Compound, Symmetry, Method, Result, observed
elpasolite CrKCs2F6, -, MACE-MPA-0 (machine-learned potential), cell volume per atom 19.9 Å3/atom, volume = 18.25 Å³/atom (diffraction)
Pt7Ti, I4/mmm, PET-OMat-S (machine-learned potential), min. optical phonon freq. at Γ (imag. as negative) 77.33 1/cm, -
Na2Li2TiS2O2, C2/m, GGA-PBEsol, strong-absorption onset (α = 10 μm⁻¹) 1.861 eV; spectral reflectance at 589 nm 28.00 %; optical constant n at 589 nm 2.940; k at 589 nm 0.900; optical constant n at 193 nm 1.942; k at 193 nm 0.968, -
MgSc3Rh3Zn2, Amm2, GGA-PBEsol, "near-Fermi-level density of states (DOS, window half-width ≈ 0.2 eV) 0.638 states/eV per atom", -